DFT results

Ti3S2Se3Te in P3m1 was studied in r2SCAN+rVV10 (remark: without LO-TO splitting), where its highest optical phonon frequency at Γ equals 357 cm^-1.
Within PET-MAD-S 1.6 (machine-learned potential), Au4CuSn3 in Pmm2 (remark: without LO-TO splitting) is found to have a highest optical phonon frequency at Γ of 180 cm^-1.
Within HISS, orthorhombic CN in #58 ((010) plane strained biaxially by -3%) (remark: without LO-TO splitting) is found to have a highest optical phonon frequency at Γ of 1562 cm^-1. As measured, unstrained CN (Pbca) has a highest zone-centre phonon of 2340 cm⁻¹ (20 K, Raman spectroscopy).
LuPd2Sn in Fm-3m (+2.25% shear strain between [001] and [110]) was studied in HSE06 (remark: without LO-TO splitting), where its highest optical phonon frequency at Γ equals 144 cm^-1.
Within AM05, CdMg3O4 in P-4m2 (remark: without LO-TO splitting) is found to have a highest optical phonon frequency at Γ of 614 cm^-1.
hexagonal AuCaAs in #187 (+4.5% uniaxial deformation along [11̄00], cell otherwise fixed) was studied in HSE06 (remark: without LO-TO splitting), where its highest optical phonon frequency at Γ equals 153 cm^-1.
Within HSE06+D3, Li2H6PtO6 in P-3 (-0.75% biaxial strain in the (0001) plane) (remark: without LO-TO splitting) is found to have a highest optical phonon frequency at Γ of 3679 cm^-1.
Within PBEsol, trigonal Mo₂ScInO₈ in #164 (at the lattice parameters of InAlMo₂O₈) (remark: without LO-TO splitting) is found to have a highest optical phonon frequency at Γ of 1017 cm^-1.
rhombohedral Ta₂CSn in #166 was studied in MACE-MPA-0 (machine-learned potential) (remark: without LO-TO splitting), where its highest optical phonon frequency at Γ equals 514 cm^-1.
ZrPtSi2 in R-3m was studied in HSE06 (remark: without LO-TO splitting), where its highest optical phonon frequency at Γ equals 350 cm^-1.
monoclinic Sn₂GeSi in #5 was studied in r²SCAN (remark: without LO-TO splitting), where its highest optical phonon frequency at Γ equals 432 cm^-1.
tetragonal Zn₂Ag₂Y in #139 ((110) plane strained biaxially by +2.4%) was studied in PBEsol (remark: without LO-TO splitting), where its highest optical phonon frequency at Γ equals 221 cm^-1.
orthorhombic PtRhLu in #74 was studied in PBEsol (remark: without LO-TO splitting), where its highest optical phonon frequency at Γ equals 281 cm^-1.
tetragonal NiCaGeSi₂ in #107 was studied in HISS (remark: without LO-TO splitting), where its highest optical phonon frequency at Γ equals 347 cm^-1.
hexagonal YCsTe₂ in #194 was studied in r²SCAN (remark: without LO-TO splitting), where its highest optical phonon frequency at Γ equals 189 cm^-1.
tetragonal ZnIr₂V in #123 ((001) plane strained biaxially by -2%) was studied in r²SCAN (remark: without LO-TO splitting), where its highest optical phonon frequency at Γ equals 291 cm^-1.
Within MACE-MPA-0 (machine-learned potential), orthorhombic CuTi in #51 (remark: without LO-TO splitting) is found to have a highest optical phonon frequency at Γ of 233 cm^-1.
rhombohedral La₂MgGeO₆ in #148 (pressurized to 5 GPa) was studied in PBEsol (remark: without LO-TO splitting), where its highest optical phonon frequency at Γ equals 739 cm^-1.
Within PBEsol, tetragonal SnNbY in #129 (remark: without LO-TO splitting) is found to have a highest optical phonon frequency at Γ of 208 cm^-1.
1T-titanium ditelluride in #164 (+4.5% [11̄00]/[112̄0] shear strain) was studied in LDA (remark: without LO-TO splitting), where its highest optical phonon frequency at Γ equals 279 cm^-1.
cubic GaCoZnSc in #216 was studied in PBEsol (remark: without LO-TO splitting), where its highest optical phonon frequency at Γ equals 276 cm^-1.
Within HSE06, tetragonal In₂ZnTi in #123 (remark: doubtful: differences from other cells or methods may come from unequal k-meshes, smearings or other settings; without LO-TO splitting) is found to have a highest optical phonon frequency at Γ of 239 cm^-1.
Cd2HgZnTe4 in P3m1 (+6.75% shear strain between [0001] and [11-20]) was studied in PET-OMAD-S (machine-learned potential) (remark: without LO-TO splitting), where its highest optical phonon frequency at Γ equals 177 cm^-1.
Within PBEsol, tetragonal VW₂HfC₄ in #123 (remark: without LO-TO splitting) is found to have a highest optical phonon frequency at Γ of 746 cm^-1.
Nb3MoRu2 in Cmmm (+1.5% biaxial strain in the (001) plane, other dimensions held) was studied in r²SCAN (remark: without LO-TO splitting), where its highest optical phonon frequency at Γ equals 232 cm^-1.
Within HSE06, tetragonal AgPtMg₂ in #123 (remark: without LO-TO splitting) is found to have a highest optical phonon frequency at Γ of 281 cm^-1.
Within PBEsol, kesterite CZGS in #82 ((100) plane strained biaxially by +2%) (remark: without LO-TO splitting) is found to have a highest optical phonon frequency at Γ of 354 cm^-1.
tetragonal Ag₃Co₄Ti in #139 was studied in PBEsol (remark: doubtful; without LO-TO splitting), where its highest optical phonon frequency at Γ equals 267 cm^-1.
ScGa4AlP6 in P3m1 was studied in PBEsol (remark: without LO-TO splitting), where its highest optical phonon frequency at Γ equals 445 cm^-1.
rhombohedral ZrNiO₃ in #148 ((101̄0) plane strained biaxially by +1.5%) was studied in HSE06 (remark: without LO-TO splitting), where its highest optical phonon frequency at Γ equals 664 cm^-1.
Within PBEsol, tetragonal In₇NP₆ in #119 (remark: without LO-TO splitting) is found to have a highest optical phonon frequency at Γ of 390 cm^-1.
tetragonal CuBa₄NaC₂O₁₀ in #121 (pressurized to 3 GPa) was studied in r²SCAN (remark: without LO-TO splitting), where its highest optical phonon frequency at Γ equals 1460 cm^-1.